{"formula": "(NO)F·4HF", "sg": "Cc", "xc": "r2SCAN+rVV10", "volume [Å³/atom]": 10.7}
{"formula": "ThMg4As4", "sg": "R-3m", "xc": "r2SCAN+rVV10", "volume [Å³/atom]": 22.5}
{"formula": "InTaO4", "sg": "I41md", "xc": "DFT (r2SCAN)", "volume [Å³/atom]": 12.3, "lab value": "InTaO4 (P2/c): volume = 11.98 Å³/atom (diffraction)"}
{"formula": "Cu3Ta2O8", "sg": "P-1", "xc": "DFT (r2SCAN)", "volume [Å³/atom]": 11.5}